Simulation summary

With LAK, we obtain for hcp Lu a cell parameter a of 3.520 Å and a lattice constant c of 5.695 Å. When Lu (P63/mmc) is measured, a = 3.503 Å.
Calculations on D019 InSc<sub>3</sub> with revPBE yield a cell parameter a of 6.476 Å and a lattice constant c of 5.265 Å. Experiment gives it a = 6.421, c = 5.183 Å (diffraction).
With revPBE, we obtain for cyanospinel C<sub>4</sub>K<sub>2</sub>N<sub>4</sub>Zn a cell parameter a of 12.966 Å. In the lab, it shows a = 12.54 Å (spinel).
With BEEF-vdW, we obtain for Mn<sub>3</sub>O<sub>8</sub>Ta<sub>2</sub> in I4<sub>1</sub>/a a cell parameter a of 11.464 Å and a lattice constant c of 9.881 Å. Experimentally, it has a = 11.213, c = 9.772 Å (tetragonal anion-deficient fluorite-related, single crystal, 100 K, single-crystal XRD).